| Formula | Space group | Case | Functional | Remark | Result | lab value |
|---|---|---|---|---|---|---|
| MnS | Fm-3m | - | WC | not the ground state | N(E) within ~0.4 eV of EF 0.605 states/eV per atom; spin polarization near the Fermi level -18.99 %; highest spin moment of any atom 3.746 Bohr magnetons | ordered moment = 4.54 μB (for Mn, at 4.2 K, by neutron diffraction) |
| ordered Cd0.2Hg0.2Zn0.6S | R3m, #160 | (11-20) surface plane, 5.9 Å thick film | DFT (PBEsol) | - | IP 6.0 eV | - |
| MoW2S4Se2 | Cm, #8 | two-dimensional (2D) nanosheet, 2L | r2SCAN+D3(BJ) | - | mean NN distance 2.427 angstrom; separation of the outermost nuclei along the surface normal 9.708 angstrom; mean interlayer d-spacing 6.339 angstrom | - |
| zinc-blende AlP | F-43m | (110) surface, 5.8 Å film | r2SCAN meta-GGA | - | electron affinity 5.1 eV | - |